orthorhombic Sn4Cu(110) (Ccce), 8.5 Å thick layer
functional: AM05
calculated band gap: 0.00 eV

rhombohedral InGaAsBi(11-20) (R3m), 6.6 Å thick layer
functional: HSE06+D4
calculated band gap: 0.52 eV

monoclinic ZrHf2S3Se3 (Cm), two-dimensional crystal, 3-layer slab
functional: HSE06@PBE
calculated band gap: 1.40 eV

orthorhombic In3Ag7Au2 (Amm2)
functional: r2SCAN
calculated band gap: 0.00 eV

ferroelectric LiNbO3 (R3c), (11-20) surface, 7.7 Å film
functional: PBE
calculated band gap: 2.92 eV
observed: bulk LiNbO3 (trigonal, R3c): band gap 4.0 eV

cubic PdKCsF6 (F-43m)
functional: HSE06@PBE
calculated band gap: 4.48 eV

1T-SnSe2, two-dimensional crystal, 1 ML
functional: LDA
calculated band gap: 0.63 eV
observed: bulk SnSe2 (CdI2 type, P-3m1): band gap 1.03 eV (single crystal, 77 K, indirect, forbidden transitions, phonon energy ignored, optical absorption edge)

monoclinic Cu2NI(100) (C2), 4.7 Å thick layer
functional: RPBE
calculated band gap: 0.24 eV

cubic C(110) (Fd-3m), 7.5 Å layer with hydrogen surface passivation
functional: PBEsol
calculated band gap: 2.18 eV
observed: bulk C (diamond, Fd-3m): band gap 5.4 eV (0 K)

triclinic TaScO4(010) (P-1), 10.2 Å thick layer
functional: revTPSS
calculated band gap: 2.52 eV

tetragonal Al2NiRu(110) (P4/mmm), 10.5 Å thick layer
functional: PBE
calculated band gap: 0.00 eV

orthorhombic InScYN3(010) (Imm2), 4.7 Å thick layer
functional: HSE06
calculated band gap: 2.36 eV

InP, slab model of the (110) surface, approximately 13 Å thick, with N on the outermost P sites
functional: HSE06@PBE
remark: doubtful: the gap is so narrow that the bands may be crossed or inverted
calculated band gap: 0.10 eV

fluorite-type In2Au
functional: LDA (VWN)
calculated band gap: 0.00 eV
observed: band gap 0 eV (a metal, no gap)

cubic GaIn3P4 (P-43m)
functional: PBEsol+D3(BJ)+SOC
calculated band gap: 0.74 eV
observed: In0.75Ga0.25P (P63mc): band gap 1.6 eV (nanostructure, 10 K, photoluminescence assigned to band-to-band emission)

fcc Pt
functional: r2SCAN+SOC
calculated band gap: 0.00 eV
observed: band gap 0 eV (a metal, no gap)